Computed values

Compound; Symmetry; System; Theory; Remark; Result; experimental value
hexagonal La2Sn; P63/mmc; -; r2SCAN meta-GGA; without LO-TO splitting; top zone-centre optical mode 129 cm⁻¹; -
Ca2SiO4; P-3m1; -; DFT (PBE); doubtful: it includes the strain energy of another functional's geometry; ΔE_f -2.95 eV/atom; Ca2SiO4 (β, P21/c): formation enthalpy -551.1 kcal/mol, or -3.414 eV/atom (298 K)
CrNbS4; P-6m2; -2.4% biaxial strain in the (0001) plane; rVV10; doubtful; computed band-gap energy 0.00 eV; -
tetragonal AlPb2NbO6; I4mm; Amm2 order with 100% unlike pairs; SevenNet-0+D3(BJ) (machine-learned potential); -; ΔE_f -2.19 eV/atom; -
Mg3PSb; P3m1; at 6 GPa; PBE0@PBE; -; computed smallest direct gap 2.183 eV; -
rhombohedral KNbO3; R3m; -1% uniaxial strain along [11-20]; HSE06@PBE; -; computed smallest direct gap 4.649 eV; -
tetragonal YSc2InN4; I4/mmm; -; DFT (PBE); doubtful; reciprocal of the direction-averaged inverse hole effective mass 0.394 m₀; -
tetragonal GeBi2S2Te2; I-4m2; -; DFT (PBEsol); -; V/N 29.0 Å3/atom; -
monoclinic HfV2IrO8; C2/m; -; TPSS; -; computed band-gap energy 0.00 eV; -
monoclinic Cd3ZnSe4; Cm; +1% biaxial strain in the (010) plane; DFT (PBEsol); -; V/N 27.0 Å3/atom; -
orthorhombic Ni2AgCuAl2; Amm2; +3.6% biaxial strain in the (001) plane; RPBE; -; near-Fermi-level density of states (DOS, window half-width ≈ 0.2 eV) 0.407 states/eV per atom; -
trigonal CdHgSeTe; P3m1; -0.5% uniaxial strain along [0001]; PET-OMAD-S (machine-learned potential); -; V/N 31.3 Å3/atom; -
trigonal SnSi2C3; P3m1; -3% biaxial strain in the (0001) plane; DFT (PBE); -; "strain energy E_s 31.55 meV per atom; mean in-plane stress (negative in compression) -13.90 GPa"; -
hexagonal WMoCo6; P-6m2; -0.8% biaxial strain in the (11-20) plane; WC; -; magnetic moment 0.13 μ_B/atom; -
Ta3NbSe16I2; F222; +2% uniaxial strain along [001]; DFT (PBEsol); -; "strain energy E_s 1.205 meV per atom; uniaxial stress σ (positive in tension) 0.776 GPa"; -
tetragonal ScSr2VO6; P4/mmm; -; TPSS; -; near-Fermi-level density of states (DOS, window half-width ≈ 0.2 eV) 0.115 states/eV per atom; -
rutile TiO2; P42/mnm; +3% biaxial strain in the (001) plane; GFN1-xTB (tight binding); -; "reciprocal of the direction-averaged inverse hole effective mass 0.901 m₀; strain energy E_s 10.97 meV per atom; mean in-plane stress (negative in compression) 5.912 GPa"; unstrained TiO2 (anatase, I41/amd): hole mass 0.8 m_e (298 K)
TaTiWC3; Imm2; -; DFT (PBE); -; ΔE_f -0.53 eV/atom; -
trigonal Si3C; P3m1; +1.6% biaxial strain in the (0001) plane; Tersoff (force field); -; V/N 15.3 Å3/atom; -
monoclinic Hf2TiGeO8; P2; +0.75% uniaxial strain along [001]; PET-MAD-S 1.6 (machine-learned potential); -; "strain energy E_s 0.191 meV per atom; uniaxial stress σ (positive in tension) 0.654 GPa"; -
trigonal AgNi; P3m1; -; DFT (PBEsol); -; V/N 13.7 Å3/atom; -
rhombohedral Al2O3; R3m; +0.75% biaxial strain in the (0001) plane; DFT (PBEsol); -; computed band-gap energy 3.93 eV; unstrained Al2O3 (phase not stated): band gap 8.86 eV
orthorhombic Si2N2O; Cmc21; +2.4% uniaxial strain along [010]; PBE0@PBE; -; computed smallest direct gap 7.093 eV; -
rhombohedral BaRu3O6; R3m; -; DFT (PBEsol); doubtful: the cell's symmetry or starting geometry may have kept it from a lower structure; "calculated density 5.221 g/cc; mean nearest-neighbour distance 1.941 Å; lattice parameter a 11.63 Å; unit cell dimension c 4.367 Å; ⟨d⟩ from the Ru site to its 6 NNs 2.419 Å"; -
zinc-blende GaAs; F-43m; -; PBE+D3(BJ); -; computed band-gap energy 0.41 eV; band gap 1.42 eV (cubic, direct)
1T-SnSe2; P-3m1; -; GW (G0W0 from PBE); -; computed band-gap energy 0.79 eV; band gap 1.02 eV
HfTiO4; P-4m2; at 6 GPa; TPSS; doubtful; effective mass of electrons 1.08 m₀; -
orthorhombic HfSnO4; Pmmn; at 8 GPa; HSE06@PBE; -; computed band-gap energy 3.77 eV; -
hexagonal Co2Al5; P63/mmc; +1.5% biaxial strain in the (0001) plane; r2SCAN meta-GGA; -; "near-Fermi-level density of states (DOS, window half-width ≈ 0.4 eV) 0.273 states/eV per atom; strain energy E_s 5.539 meV per atom; mean in-plane stress (negative in compression) 4.385 GPa"; -
NaCa2Sb3O10; P4/mmm; -; DFT (PBE); -; ΔE_f -1.70 eV/atom; -
hexagonal Si3N4; P63/m; at 15 GPa, started as P63/m; SevenNet-0+D3(BJ) (machine-learned potential); -; V/N 9.9 Å3/atom; Si3N4 (P63/m) at ambient pressure: volume 10.40 Å³/atom (295 K, diffraction)
WMoO6; -; isolated sheet, +3% biaxial strain in its plane; r2SCAN meta-GGA; doubtful; EA 7.07 eV; -